Calculations on LiAgF₂ in R3̄m with SevenNet-0+D3(BJ) (machine-learned potential) yield an average volume per atom of 12.1 Å³/atom.

Calculations on RhSn in P63/mmc with CHGNet 0.3.0 (machine-learned potential) yield an average volume per atom of 19.6 Å³/atom. Experiment gives RhSn (P213) a volume of 16.90 Å³/atom (diffraction).

Calculations on rutile VO₂ in P4₂/mnm with SevenNet-0 (machine-learned potential) (remark: doubtful: it relaxed to a cell whose proportions differ from the given one's by over 8%) yield an average volume per atom of 10.3 Å³/atom. When it is measured, the volume is 9.77 Å³/atom (diffraction).

Calculations on Rh2O3(II)-type Ga₂O₃ with DFT (PBEsol) yield an average volume per atom of 9.5 Å³/atom. Measurements on Ga2O3 (C2/m) find a volume of 10.44 Å³/atom (273 K, diffraction).

Calculations on Zr₂PdPtGeSi in Pmm2 with DFT (PBE) yield an average volume per atom of 19.4 Å³/atom.

Calculations on GeSiO₄ in I4̄ (under biaxial strain of -1% in the (001) plane) with DFT (PBEsol) yield an average volume per atom of 15.2 Å³/atom.

Calculations on WTiO₄ in Cmmm with PET-OMat-S (machine-learned potential) (remark: doubtful: it relaxed to a cell whose proportions differ from the given one's by over 8%) yield an average volume per atom of 11.5 Å³/atom.

Calculations on Mn₃GaN in Pm3̄m with DFT (PBEsol) yield an average volume per atom of 10.3 Å³/atom. When it is measured, the volume is 11.85 Å³/atom (diffraction).

Calculations on TaNbC₂ in Cm with PET-OMat-S (machine-learned potential) yield an average volume per atom of 11.3 Å³/atom.

Calculations on KAg₂TaS₄ in I4̄2m with DFT (PBE) yield an average volume per atom of 26.2 Å³/atom.

Calculations on Er₂CuAl₃ in R3̄m (-1.6% axial strain in the [0001] direction) with DFT-LDA yield an average volume per atom of 17.8 Å³/atom.

Calculations on stannite Cu₂HgSiTe₄ in I4̄2m (under biaxial strain of -3.6% in the (001) plane) with DFT (PBEsol) yield an average volume per atom of 26.6 Å³/atom.

With DFT (PBE), we obtain for B2 TiRu (under biaxial strain of +1.6% in the (110) plane) an average volume per atom of 14.9 Å³/atom. In experiments on unstrained TiRu (Pm-3m), the volume is 14.47 Å³/atom (diffraction).

Calculations on MoPt5 in Cm (+3% biaxial strain in the (001) plane) with MACE-MPA-0 (machine-learned potential) yield an average volume per atom of 16.0 Å³/atom.

With PBE+D3(BJ), we obtain for ZrTe₂ in P3̄m1 an average volume per atom of 28.1 Å³/atom.

With DFT (PBE), we obtain for V₂GeSn in P3m1 an average volume per atom of 19.6 Å³/atom.

With PBE+D3(BJ), we obtain for Nb3SnS8 in Imm2 an average volume per atom of 19.7 Å³/atom.

Calculations on NaLiNb₂O₆ in R3 with DFT (PBE) yield an average volume per atom of 11.8 Å³/atom.

Calculations on tetra-auricupride (AuCu) with DFT (PBE) yield an average volume per atom of 15.0 Å³/atom. As measured, AuCu (P4/mmm) has a volume of 14.39 Å³/atom (diffraction).

Calculations on BaTeF6 in Fdd2 with PET-OMat-S (machine-learned potential) yield an average volume per atom of 17.3 Å³/atom. Experimentally, it has a volume of 16.11 Å³/atom (diffraction).

Calculations on MgLa₂TiO₆ in P2₁/c (+3% axial strain in the [100] direction) with MACE-MPA-0+D3(BJ) (machine-learned potential) yield an average volume per atom of 12.4 Å³/atom. Experimentally, unstrained MgLa2TiO6 (P21/c) has a volume of 12.10 Å³/atom (diffraction).

With DFT (PBEsol), we obtain for Mg₂Sn₂S₃Se in Pm an average volume per atom of 21.5 Å³/atom.

Calculations on NaLiCu₂Te₂ in P3̄m1 with PET-OMat-S (machine-learned potential) yield an average volume per atom of 21.3 Å³/atom.

With SevenNet-l3i5 (machine-learned potential), we obtain for Ruddlesden–Popper Ba₃Zr₂O₇ an average volume per atom of 16.7 Å³/atom.

With DFT (PBE), we obtain for Zn₂SeTe in P3m1 (under biaxial strain of -1% in the (101̄0) plane) an average volume per atom of 26.2 Å³/atom.

Calculations on Se in P3₁21 (at 1.5 GPa) with PBE+D3 yield an average volume per atom of 24.0 Å³/atom. Experiment gives Se (P3121) at ambient pressure a volume of 26.10 Å³/atom (diffraction).

With DFT (PBE), we obtain for tetragonal LiInO₂ (+2% axial strain in the [001] direction) an average volume per atom of 11.7 Å³/atom.

Calculations on Cd₃PSb in Pmm2 (under biaxial strain of -0.5% in the (001) plane) with PET-OMat-S (machine-learned potential) yield an average volume per atom of 27.9 Å³/atom.

Calculations on h-BN in P6₃/mmc (+1.2% axial strain in the [11̄00] direction) with r²SCAN+rVV10 yield an average volume per atom of 8.9 Å³/atom. Experiment gives unstrained BN (P63/mmc) a volume of 9.04 Å³/atom (diffraction).

With DFT-LDA, we obtain for CdAl₂SnO₆ in P3̄m1 (under biaxial strain of +0.75% in the (0001) plane) an average volume per atom of 11.0 Å³/atom.

With DFT-LDA, we obtain for SiGe in Cm an average volume per atom of 20.6 Å³/atom.

Calculations on YInAl₂N₄ in Pmmm with MACE-MPA-0 (machine-learned potential) yield an average volume per atom of 11.6 Å³/atom.